First-principles data

We ran r2SCAN meta-GGA on BiBa2 in I4/mmm and found that its average volume per atom is 45.3 A^3/atom.

We ran r2SCAN meta-GGA on Au4Na2KCs in Pmmm ((1+1) SL) and found that its formation enthalpy is -0.28 eV atom⁻¹.

We ran optB86b-vdW on a sheet of InTe (two layers, turned 180°, Te over In) (remark: doubtful: it includes the strain energy of another functional's geometry) and found that its interlayer binding energy E_b of the two sheets is 0.280 J/m2.

We ran PBE+D3(BJ) on a free-standing 2D crystal of CaCl2 (two monolayers stacked with a 180° twist, chlorine above chlorine) and found that its electron affinity χ is 2.50 eV.

When NiCoSi2Ge2 in P4mm ((1+1) SL) is calculated with PET-OMat-S (machine-learned potential), the average volume per atom is 14.1 A^3/atom.

We ran r2SCAN meta-GGA on GaCuSeS in I212121 ((1+1) SL) and found that its electron band mass is 0.11 m_0.

When a sheet of Bi2Te3 (two layers, turned 180°, Te over Te) is calculated with r2SCAN+rVV10, the electron affinity χ is 4.36 eV.

We ran HSE06 hybrid DFT on NaCl-type GdN and found that its theoretical band gap is 0.00 eV. In the lab, GdN (Fm-3m) shows a band gap of 0.95 eV (film, 95 nm, optical absorption).

When a free-standing 2D crystal of Bi2MnTe4 is calculated with HSE03, the net spin moment is 0.71 μ_B/atom.

When a free-standing 2D crystal of ZrTe2 is calculated with PBE+D3(BJ), the lattice parameter a is 3.890 Å, the ⟨d_NN⟩ is 2.898 Å and the out-of-plane distance between the outermost atoms is 3.662 Å.

When W2HfTiO8 in Pmma (2 + 2 superlattice) is calculated with GGA-PBE, the DOS within ~0.4 eV of E_F is 0.544 states/eV per atom.

When Y2LuLaO6 in P3m1 ((1+1) SL) is calculated with GGA-PBE, the electron band mass is 1.68 m_0.